{"compound": "Na2O", "space_group": "Fm-3m", "method": "MACE-MPA-0 (a learned potential that was trained on PBE), at its own relaxed structure and not DFT's", "energy of formation [eV per atom]": -1.19, "experiment": "formation enthalpy = -414.22 kJ/mol (298.15 K)"}
{"compound": "rhombohedral O₃V₂", "method": "rev-vdW-DF2", "lattice constant a [Å]": 4.851, "lattice constant c [Å]": 14.236, "experiment": "a = 4.952, c = 14.005 Å (corundum, 298 K)"}
{"compound": "zinc-blende CdSe", "space_group": "F4̄3m", "method": "DFT (r2SCAN)", "bulk modulus [GPa]": 51, "experiment": "CdSe (P63mc): bulk modulus = 53 GPa"}
{"compound": "L12 LuPt₃", "space_group": "Pm3̄m", "method": "MS2", "volume [Å³ per atom]": 16.2, "experiment": "volume = 16.33 Å³/atom (diffraction)"}
{"compound": "Cl₅KPb₂", "space_group": "P2₁/c", "method": "MS2", "remark": "it relaxed far from the starting structure", "lattice constant a [Å]": 8.827, "lattice constant b [Å]": 7.961, "lattice constant c [Å]": 12.546, "cell angle β [degrees]": 90.01}
{"compound": "TaFe2", "space_group": "P63/mmc", "method": "B3LYP", "net moment [μB per atom]": 1.59}
{"compound": "B₄Tb", "space_group": "P4/mbm", "method": "DFT-PBEsol", "lattice constant a [Å]": 7.073, "lattice constant c [Å]": 3.998, "experiment": "a = 7.13 Å (tetragonal)"}
{"compound": "ClOTi", "space_group": "Pmmn", "method": "HSE06+D3", "calculated least direct gap [eV]": 2.30, "experiment": "band gap = 1.8 eV (bulk)"}
{"compound": "Re₄Si₇", "space_group": "Cm", "method": "r2SCAN0", "calculated band gap [eV]": 1.06, "experiment": "ReSi1.75 (alloy): band gap = 0.16 eV (single crystal, thermal gap from resistivity slope above 300 K, current along a, intrinsic resistivity)"}
{"compound": "CuCrO2", "space_group": "R-3m", "method": "optB86b-vdW", "bulk modulus [GPa]": 155, "experiment": "bulk modulus = 156.7 GPa (powder, high-pressure X-ray diffraction)"}
{"compound": "full-Heusler MnRh₂Sn", "method": "r2SCAN0", "lattice constant a [Å]": 6.235, "experiment": "a = 6.252 Å (L21, 298 K)"}
{"compound": "ScOs2", "space_group": "P63/mmc", "method": "DFT (LDA)", "lattice constant a [Å]": 5.133, "lattice constant c [Å]": 8.393, "experiment": "a = 5.179, c = 8.484 Å (C14)"}
{"compound": "Pb2V2O5(SeO3)2", "space_group": "P-1", "method": "r2SCAN+D3", "volume [Å³ per atom]": 13.9, "experiment": "volume = 14.04 Å³/atom (293 K, diffraction)"}
{"compound": "fcc Au", "method": "rVV10", "longitudinal speed of sound [km/s]": 2.96, "transverse speed of sound [km/s]": 0.973, "Debye temperature [K]": 124, "experiment": "longitudinal speed of sound = 3240 m/s, or 3.24 km/s (293 K, hard drawn), transverse speed of sound = 1.2 km/s (polycrystal, 295 K), Debye temperature = 164 K (calorimetric, from T-cubed law below 20 K)"}
{"compound": "MnP-type IrSi", "space_group": "Pnma", "method": "rVV10", "energy of formation [eV per atom]": -0.57, "experiment": "formation enthalpy = -133.89 kJ/mol"}
{"compound": "Ta", "space_group": "Im-3m", "method": "HSE06+D3", "lattice constant a [Å]": 3.256, "experiment": "a = 3.3 Å (cubic)"}